{"formula": "In4NAs3", "sg": "No. 156", "case": "at p = 6 GPa", "xc": "TM", "V/N [Å^3/atom]": 23}
{"formula": "Ca3InO", "sg": "No. 221", "case": "at p = 4 GPa", "xc": "HSE06", "theoretical bandgap energy [eV]": 0.0}
{"formula": "TaNb2Rh3", "sg": "No. 123", "xc": "PBEsol+DMFT", "largest screened d-shell local moment in the paramagnetic phase [μ_B]": 0.092, "largest unscreened (instantaneous) d-shell local moment [μ_B]": 1.727, "quasiparticle mass enhancement": 1.092}
{"formula": "LuRh2PtB", "sg": "P4/mmm", "xc": "r2SCAN-L", "V/N [Å^3/atom]": 15}
{"formula": "SrAl2Te4", "sg": "No. 97", "case": "(001) plane strained biaxially by -0.75%", "xc": "PBEsol", "V/N [Å^3/atom]": 32}
{"formula": "ZrTeS4", "sg": "No. 10", "xc": "r2SCAN+rVV10", "hole effective mass (harmonic mean over directions) [mₑ]": 0.215}
{"formula": "Cu2CdSiSeSTe2", "sg": "P1", "xc": "PBEsol", "longitudinal sound velocity vl (polycrystalline) [km/s]": 4.200, "vt (polycrystal) [km/s]": 2.117, "Debye temperature (elastic) [K]": 246.7}
{"formula": "Sn2Ge4SiC", "sg": "Fmm2", "case": "+0.8% uniaxial strain along [001]", "xc": "r²SCAN", "lowest optical phonon frequency at Γ (imaginary shown as negative) [cm-1]": 83.29}
{"formula": "B2NP", "sg": "No. 31", "xc": "r2SCAN-L", "conduction-band effective mass [mₑ]": 0.67}
{"formula": "SrPb2SnTe4", "sg": "No. 10", "xc": "PBEsol", "bulk modulus K [GPa]": 43}
{"formula": "Cu3Al", "sg": "No. 194", "experimental value": "Cu3Al (phase not stated): formation enthalpy -16.8 kcal/mol (298 K)", "xc": "PET-OMat-S (machine-learned potential)", "heat of formation [eV per atom]": -0.2}
{"formula": "Y3GaO6", "sg": "Cmc21", "case": "at 4 GPa", "xc": "HSE06+BSE", "refractive index n at 589 nm with electron-hole interaction": 2.051}
{"formula": "NbGeAs", "sg": "No. 107", "xc": "PBEsol", "lowest optical phonon frequency at Γ (imaginary shown as negative) [cm-1]": 164.3}
{"formula": "Ti3O", "sg": "No. 167", "experimental value": "Ti3O (P-31c): volume 13.72 Å³/atom (diffraction)", "xc": "MACE-MPA-0 (machine-learned potential)", "V/N [Å^3/atom]": 14}
{"formula": "SnGe6C", "sg": "P3m1", "case": "+1.5% uniaxial strain along [0001]", "xc": "MACE-MPA-0 (machine-learned potential)", "lowest optical phonon frequency at Γ (imaginary shown as negative) [cm-1]": 37.95}
{"formula": "ScInWO6", "sg": "No. 163", "xc": "PBEsol", "Voigt–Reuss–Hill shear modulus [GPa]": 75.88, "Hill-averaged Young's modulus [GPa]": 197.4, "C11 [GPa]": 315.8, "C12 [GPa]": 147.0, "C13 [GPa]": 108.2}
{"formula": "MgSi5", "sg": "No. 187", "xc": "r2SCAN+rVV10", "heat of formation [eV per atom]": 0.6}
{"formula": "Sr2Ru4Ge2AsP", "sg": "No. 38", "case": "(100) plane strained biaxially by -1%", "xc": "MACE-MPA-0 (machine-learned potential)", "remark": "without LO-TO splitting", "highest phonon wavenumber at q = 0 (without LO–TO splitting) [cm-1]": 328}
{"formula": "CdZnGe2As4", "sg": "No. 82", "xc": "r2SCANh", "V/N [Å^3/atom]": 24}
{"formula": "SnGeO4", "sg": "P21/c", "xc": "LDA", "highest Gamma-point phonon wavenumber of the calculated cell [cm-1]": 712.9, "SnO2–GeO2 mixing energy (Pa-3 endmembers as reference) [meV/atom]": 0.212}
{"formula": "YNiGa2Al4", "sg": "No. 123", "xc": "PBEsol", "remark": "without LO-TO splitting", "highest phonon wavenumber at q = 0 (without LO–TO splitting) [cm-1]": 361}
{"formula": "InGa2P2As", "sg": "Cm", "case": "on the lattice of InGa2P2Sb", "xc": "r²SCAN", "average nearest-neighbor distance [Å]": 2.465, "⟨d⟩ from the As site to its 4 NNs [Å]": 2.564}
{"formula": "Cs2CdSeS", "sg": "No. 46", "xc": "LDA", "heat of formation [eV per atom]": -1.1}
{"formula": "delafossite CuGaO2", "case": "(10-10) plane strained biaxially by +0.5%", "experimental value": "unstrained CuGaO2 (R-3m): band gap 2.55 eV (powder, optical absorption)", "xc": "GW (G₀W₀@PBEsol)", "theoretical bandgap energy [eV]": 2.1}